Within PBE+D2, δ-molybdenum mononitride (space group P6$_3$mc) is found to have an electronic density of states near the Fermi level (within about 0.4 eV) of 0.388 states/eV per atom. Within LDA, ordered Al$_{0.25}$In$_{0.75}$Sb (space group Cm) is found to have a ΔH$_f$ of -0.1 eV per atom. Within vdW-DF-C09, NiPt$_3$Si$_4$ (space group Pm) (+1% biaxial strain in the (100) plane) is found to have an electronic density of states near the Fermi level (within about 0.2 eV) of 0.290 states/eV per atom. Within PBE, sodium tetrafluoroaurate(III) (NaAuF$_4$) (space group I4/mcm) is found to have a V/N of 15 Å³/atom. As measured, NaAuF4 (I4/mcm) has a volume of 13.90 Å³/atom (diffraction). calcite-type AlBO3 (space group R-3c) was studied in r²SCAN, where its theoretical VBM–CBM gap equals 6.9 eV. spinel trizirconium tetranitride was studied in LDA, where its V/N equals 13 Å³/atom. As measured, Zr3N4 (I-43d) has a volume of 10.94 Å³/atom (diffraction). CdZnTe2 (space group P-4m2) (+1.2% biaxial strain in the (110) plane) was studied in PBEsol, where its directionally averaged hole effective mass (harmonic mean) equals 0.148 m_0, its strain energy equals 1.406 meV atom⁻¹ and its avg. in-plane stress (+ = tension) equals 0.600 GPa. HfGeSiN4 (space group Cm) was studied in PET-OMAD-S (machine-learned potential), where its lowest zone-center optical phonon frequency (negative if imaginary) equals 63.79 cm^-1. calcite-type VBO3 (space group R-3c) was studied in PET-OMat-S (machine-learned potential), where its V/N equals 9 Å³/atom. As measured, it has a volume of 8.64 Å³/atom (diffraction). klockmannite CuSe (space group P63/mmc) (at 2.5 GPa) was studied in r²SCAN+rVV10, where its electronic density of states near the Fermi level (within about 0.4 eV) equals 0.305 states/eV per atom. Within PET-OMat-S (machine-learned potential), Ru$_2$CoPdSi$_8$ (space group R3m) is found to have a lowest zone-center optical phonon frequency (negative if imaginary) of 58.91 cm^-1. rutile hafnium dioxide (space group P4$_2$/mnm) was studied in LDA (remark: without LO-TO splitting), where its highest-frequency Γ mode without LO–TO splitting equals 818 cm^-1. When HfO2 (P21/c) is measured, the highest zone-centre phonon is 773 cm⁻¹ (Raman scattering).